First-principles data

## orthorhombic Bi3Cu3Sn2 (Pmm2, no. 25)
MS2 results
theoretical band gap E_g: 0.00 eV

## orthorhombic AuCu3Sn4 (Pmma, no. 51), -2% (001) biaxial strain
r²SCAN results
theoretical band gap E_g: 0.00 eV

## tetragonal lithium zinc thiophosphate (I-4, no. 82)
DFT-LDA results
theoretical band gap E_g: 2.49 eV
experimental value: optical gap = 3.38 eV (at an unstated temperature)

## rhombohedral HfZrC2 (R-3m, no. 166), -0.5% (0001) biaxial strain
GGA-PBEsol results
theoretical band gap E_g: 0.00 eV

## monoclinic MgZnS2 (Cm, no. 8)
HSE06@PBE results
theoretical band gap E_g: 3.95 eV

## rhombohedral cupric chloride (R-3m, no. 166)
PBE+D4 results
theoretical band gap E_g: 0.00 eV

## cubic perovskite lanthanum aluminum oxide, under 9 GPa pressure
HSE results
theoretical band gap E_g: 5.04 eV
experimental value: LaAlO3 (perovskite) at ambient pressure: band gap = 5.6 eV (d-state bandgap)

## monoclinic ScB2N3 (Cm, no. 8), +1.5% equibiaxial strain in (001), other strain components zero
DFT-LDA results
theoretical band gap E_g: 0.50 eV

## monoclinic Ir2PtNiSi4 (Pm, no. 6), -3% (100) biaxial strain
rSCAN results
theoretical band gap E_g: 0.00 eV

## trigonal TiNb3Al2C2 (P-3m1, no. 164), -2% (0001) biaxial strain
GGA-PBEsol results
theoretical band gap E_g: 0.00 eV

## alpha-lithia
HSE06+D3(BJ) results
theoretical band gap E_g: 6.64 eV
experimental value: band gap = 8.0 eV

## orthorhombic silicon disulfide (Ibam, no. 72), +1.6% (001) biaxial strain
HSE06@PBE results
theoretical band gap E_g: 3.78 eV

## RhPt2Pd2Au3 (P2/m), -3% biaxial strain in the (001) plane
TPSS results
theoretical band gap E_g: 0.00 eV

## monoclinic GaAlAs2 (Cm, no. 8), uniaxial [100] strain of -1.6%
HSE06@PBE results
theoretical band gap E_g: 1.83 eV

## tetragonal SnZnO2 (P4mm, no. 99), under 1.5 GPa pressure
DFT-LDA results
theoretical band gap E_g: 0.00 eV

## cubic CsRbPtI6 (F-43m, no. 216), -2.4% equibiaxial strain in (111), other strain components zero
AM05 results
theoretical band gap E_g: 0.23 eV